DFT results

HfZrAl3C4 in P-6m2
functional: DFT-PBEsol
E_f: -0.53 eV/atom

TiWN2 in P4/mmm
functional: DFT (LDA)
computed E_gap: 0.00 eV

Ga2AlN3 (gallium aluminum nitride) in P63mc, #186
functional: DFT-r2SCAN
electron band mass: 0.23 m0

WMo2Si6 (tungsten molybdenum silicide) in C222, #21, -2.4% [001] uniaxial strain, lateral dimensions fixed
functional: PBE0
computed smallest valence-to-conduction band gap at the same k-point: 1.669 eV

CsPbClBr2 in P4/mmm, #123
functional: DFT-PBE
E_f: -1.45 eV/atom

K6ZnTe4 in P63mc
functional: DFT-r2SCAN
atomic volume: 39.2 A^3/atom

In2GaAlO6 (indium gallium aluminum oxide) in Cm, #8
functional: DFT-PBE
atomic volume: 12.1 A^3/atom

PtLiSi in F-43m
functional: SevenNet-l3i5 (machine-learned potential)
remark: without LO-TO splitting
maximum zone-center phonon frequency (no LO-TO splitting): 416 cm^-1

Pb3SSeTe in Imm2, #44
functional: DFT-PBE
atomic volume: 41.8 A^3/atom

Zn8S4Se3Te in P3m1, #156
functional: GLLB-SC
electron band mass: 0.15 m0

NbW2PdSi5 (niobium tungsten palladium silicide) in Cm, #8
functional: PET-OMat-S (machine-learned potential)
E_f: -0.25 eV/atom

HfZr2NbO8 (hafnium zirconium niobium oxide) in Pmm2, #25, biaxially strained by +3.6% in the (001) plane, cell otherwise fixed
functional: PET-OMat-S (machine-learned potential)
strain energy Es: 47.24 meV atom⁻¹
⟨σ∥⟩ (tension positive): 17.23 GPa

Ba2BiPbO6 in C2/m
functional: revPBE
electronic DOS in a window of about ±0.2 eV centered on the Fermi energy: 0.116 states/eV per atom

CdSn3O4 (cadmium tin oxide) in Pmm2, #25, external pressure of 1.5 GPa
functional: r2SCAN+rVV10
remark: doubtful
electronic DOS in a window of about ±0.2 eV centered on the Fermi energy: 0.076 states/eV per atom

4H-SiC
functional: WC
mh* (harmonic average over directions): 0.620 m0
experiment: hole mass = 1 m_e (4H, density-of-states)

ZrFe6Ge6 (zirconium iron germanide) in P6/mmm, #191, -2.4% biaxial strain parallel to (11-20)
functional: DFT-r2SCAN
net magnetic moment μ: 1.07 μ_B/atom

ordered PtS0.5Se1.5, nanosheet, in-plane strain: -1%, biaxial
functional: GFN1-xTB (tight binding)
strain energy Es: 1.707 meV atom⁻¹
average in-plane stress (tensile positive): -0.713 N/m

La2LuAlO6 (lanthanum lutetium aluminum oxide) in Pm, #6
functional: DFT-PBEsol
⟨dNN⟩ (Al site, 7-fold coordination): 2.247 Å

ordered In0.5Ga0.5Se in R3m, #160, +3.6% [11-20] uniaxial strain, lateral dimensions fixed
functional: SevenNet-l3i5+D3(BJ) (machine-learned potential)
strain energy Es: 6.962 meV atom⁻¹
tension-positive uniaxial stress: 2.237 GPa

intermetallic HfCu in Pm-3m, #221
functional: DFT-PBEsol
electronic DOS in a window of about ±0.2 eV centered on the Fermi energy: 1.431 states/eV per atom
⟨vF⟩: 2.641 10⁵ m/s
energy per atom referenced to the Cm structure: 40.39 meV atom⁻¹

Al7P3As4 in C2, #5
functional: GFN1-xTB (tight binding)
atomic volume: 21.5 A^3/atom

PbCdSe2 (lead cadmium selenide) in R3m, #160
functional: DFT-PBEsol
electron band mass: 0.47 m0

Bi5SbSe3Te3 in P3m1, #156
functional: rVV10
lattice constant a: 4.394 Å
c-axis lattice parameter: 23.86 Å
density ρ: 7.436 g cm⁻³
nearest-neighbor distance averaged over all atoms: 3.069 Å

HgTe (mercury telluride) in F-43m, #216
functional: revPBE+D3(BJ)
remark: without LO-TO splitting
maximum zone-center phonon frequency (no LO-TO splitting): 115 cm^-1
experiment: HgTe (zinc blende, F-43m): highest zone-centre phonon = 116 cm⁻¹ (film, 1.5 K, resonant Raman scattering)